Q: What does rVV10 give for SnMn2S6 (P-3m1)?
A: The volume is 20.0 Å³/atom.

Q: What does r2SCAN+D3(BJ) give for tetragonal Au2AgAl (P4/mmm, tetragonal)?
A: The volume is 16.4 Å³/atom.

Q: What does r2SCANh give for rhombohedral Li2MgZnH6 (R3, rhombohedral)?
A: The volume is 8.8 Å³/atom.

Q: What does r2SCAN+rVV10 give for CdZnAlIn3O8 (R3m)?
A: The volume is 12.3 Å³/atom.

Q: What does PET-OMAD-S (machine-learned potential) give for hexagonal ordered Ba0.5Sr0.5As (P-6m2, hexagonal)?
A: The volume is 32.5 Å³/atom.

Q: What does rVV10 give for In3Ga5Se5S3 (P3m1)?
A: The volume is 26.2 Å³/atom.

Task: estimate the PBEsol result for Ta2Zr2CN (P3m1).
Answer: volume 14.7 Å³/atom

Task: estimate the HSE06 result for monoclinic MgHg2ZnTeS3 (Cm, monoclinic).
Answer: volume 25.7 Å³/atom

Q: What does PBEsol give for orthorhombic CrAu5 (Cmmm, orthorhombic) (-2.25% biaxial strain in the (001) plane)?
A: The volume is 16.4 Å³/atom.

Q: What does r2SCAN give for orthorhombic InGaAlP3 (Pmm2, orthorhombic)?
A: The volume is 22.1 Å³/atom.

Task: estimate the rev-vdW-DF2 result for NbS2 (C2/m).
Answer: volume 18.9 Å³/atom

Q: What does PET-OMat-S (machine-learned potential) give for monoclinic NiV2O6 (nickel(II) metavanadate) (C2/m, monoclinic) (remark: doubtful: it relaxed to a cell whose proportions differ from the given one's by over 8%)?
A: The volume is 13.5 Å³/atom.
Measurements on NiV2O6 (P-1) find a volume of 10.88 Å³/atom (diffraction).

Task: estimate the r2SCAN+rVV10 result for CaRuO4 (I41/a) (+0.5% biaxial strain in the (001) plane).
Answer: volume 12.7 Å³/atom

Q: What does MACE-MPA-0 (machine-learned potential) give for orthorhombic La3CuGe3 (Imm2, orthorhombic) (-2% biaxial strain in the (001) plane)?
A: The volume is 24.4 Å³/atom.

Task: estimate the PBEsol result for rhombohedral KRhSe2 (R-3m, rhombohedral).
Answer: volume 22.3 Å³/atom

Task: estimate the r2SCAN+D3(BJ) result for rhombohedral CaZrO3 (calcium zirconium trioxide) (R-3, rhombohedral).
Answer: volume 13.5 Å³/atom
Experimentally, CaZrO3 (Pm-3m) has a volume of 12.99 Å³/atom (diffraction).